Simulation summary

Within PBEsol, MoWNb<sub>2</sub> [Fm-3m] (remark: without LO-TO splitting) is found to have a highest phonon wavenumber at q = 0 (without LO–TO splitting) of 249 cm^-1. Within HSE12s+SOC, L10 PtV (-1% biaxial strain in the (001) plane) is found to have a lowest zone-centre optic mode frequency (negative when imaginary) of 181.5 cm^-1. Al<sub>2</sub>ZnO<sub>4</sub> spinel [Fd-3m] (-1.5% uniaxial strain along [110]) was studied in r2SCAN, where its atomic volume equals 9 Å³ per atom. Measurements on unstrained Al2ZnO4 (Fd-3m) find a volume of 9.44 Å³/atom (diffraction). Within rMS-RPBEl, SbB<sub>3</sub>P<sub>2</sub>As<sub>2</sub> [P3m1] is found to have an atomic volume of 16 Å³ per atom. BiSbIn<sub>2</sub>O<sub>6</sub> [Pmn2<sub>1</sub>] was studied in HSE12, where its calculated bandgap energy equals 3.5 eV. ZrLiNaSe<sub>3</sub> [C2/m] (+1.6% biaxial strain in the (001) plane) was studied in HSE06, where its calculated bandgap energy equals 2.0 eV. LuSeH [P-6m2] was studied in PET-OMat-S (machine-learned potential), where its ΔH<sub>f</sub> equals -1.4 eV per atom. HfCu<sub>2</sub>Rb<sub>2</sub>S<sub>4</sub> [C222] (+3% uniaxial strain along [001], other dimensions held) was studied in LDA+U, where its calculated bandgap energy equals 2.3 eV. Within PBEsol, Co<sub>2</sub>ScBSi [I4mm] is found to have a C33 of 298.2 GPa, a C44 of 129.4 GPa, a directionally averaged bare plasma frequency of 4.911 eV, a ħω_p,ab of 4.201 eV, a bare c-axis plasma frequency ω<sub>p</sub>,c of 6.087 eV and a directionally averaged resistivity–mean free path product of 11.01 10⁻¹⁶ Ω m². Within HSE06, Al<sub>3</sub>PtWTi [Amm2] is found to have a calculated bandgap energy of 0.0 eV. BaAu2SiTe3Se [P1] (-1.6% uniaxial strain along [100]) was studied in HSE06, where its calculated lowest direct band-gap energy E<sub>dir</sub> equals 1.347 eV, its energy relative to the unstrained structure equals 0.684 meV atom⁻¹ and its tension-positive uniaxial stress equals -0.410 GPa. Al<sub>5</sub>RhRu<sub>4</sub> [P4/mmm] was studied in PBEsol, where its calculated bandgap energy equals 0.0 eV. Within PBEsol, GaCdCrF<sub>6</sub> [P312] is found to have a lowest zone-centre optic mode frequency (negative when imaginary) of 54.13 cm^-1. Within TASK, TePI [P3m1] (on the lattice of TeAsI) is found to have a calculated bandgap energy of 1.1 eV. AlGa<sub>2</sub>As<sub>3</sub> [P3m1] (+3.6% biaxial strain in the (0001) plane, other dimensions held) was studied in PBEsol, where its lowest zone-centre optic mode frequency (negative when imaginary) equals 38.07 cm^-1. GdGaAl3 [I4mm] was studied in PBEsol, where its N(E) within ~0.2 eV of E<sub>F</sub> equals 0.550 states/eV per atom, its spin polarization around the Fermi energy equals -19.51 % and its maximum atom-resolved spin moment equals 6.948 Bohr magnetons. MnGaSi [I4/mmm] (+1% biaxial strain in the (001) plane) was studied in SG4, where its N(E) within ~0.2 eV of E<sub>F</sub> equals 0.641 states/eV per atom, its energy relative to the unstrained structure equals 2.211 meV atom⁻¹ and its average in-plane normal stress (+ tensile, − compressive) equals 2.907 GPa. AuMgCsSeS [C2/m] was studied in TASK, where its calculated bandgap energy equals 3.6 eV. Al<sub>2</sub>B<sub>3</sub>P<sub>4</sub>As [R3m] was studied in r2SCAN, where its atomic volume equals 15 Å³ per atom. Within optPBE-vdW, CrB-type YSi [Cmcm] (-4.5% uniaxial strain along [010]) is found to have a lowest zone-centre optic mode frequency (negative when imaginary) of 151.2 cm^-1. Na2TeBr6 [Fm-3m] was studied in HSE06@PBE, where its calculated bandgap energy equals 2.4 eV. Within HSE06, Ga<sub>4</sub>Ti<sub>2</sub>Ca [I4/mmm] is found to have a calculated bandgap energy of 0.0 eV. VO [P4/nmm] was studied in r2SCAN (remark: without LO-TO splitting), where its highest phonon wavenumber at q = 0 (without LO–TO splitting) equals 504 cm^-1. Within HSE06, AlIrOsZr [F-43m] (on the lattice of TiOsIrAl) is found to have a calculated bandgap energy of 1.2 eV. Within r²SCAN-L, HgCd<sub>3</sub>SSe<sub>3</sub> [Pm] is found to have a directionally averaged hole effective mass (harmonic mean) of 0.186 m_0 and an energy of mixing ΔE<sub>mix</sub> (reference states: Cd<sub>4</sub>SSe<sub>3</sub> and Hg<sub>4</sub>SSe<sub>3</sub>, both in space group Pm) of 5.640 meV atom⁻¹. In7N2P4As [R3m] was studied in r²SCAN+D3(BJ)-ATM, where its ΔH<sub>f</sub> equals -0.1 eV per atom. Within MACE-MPA-0 (machine-learned potential), Sb<sub>4</sub>AlNAs<sub>4</sub> [I-4] (remark: doubtful: it relaxed to a cell whose proportions differ from the given one's by over 8%) is found to have a C11 of 38.03 GPa, a C12 of 27.22 GPa, a C13 of 37.10 GPa, a C33 of 76.90 GPa and a C44 of -5.27 GPa. Within BLYP, LaAuO2 [R-3m] (+1% biaxial strain in the (0001) plane) (remark: without LO-TO splitting) is found to have a highest phonon wavenumber at q = 0 (without LO–TO splitting) of 570 cm^-1. Within rVV10, Cu2ZrCl6 [R3] is found to have a C13 of 9.49 GPa, a C33 of 32.25 GPa, a C44 of 5.39 GPa and a Poisson's ratio ν<sub>H</sub> in the Hill approximation of 0.316. CoSiP<sub>2</sub> [C2] was studied in HSE06, where its calculated bandgap energy equals 0.0 eV. Within MACE-MPA-0 (machine-learned potential), RhZnScO<sub>4</sub> [Imma] is found to have an atomic volume of 12 Å³ per atom. Within optB88-vdW, MoY<sub>2</sub>O<sub>2</sub> [I4/mmm] (remark: not the ground state; doubtful) is found to have a spin polarization around the Fermi energy of -60.58 %.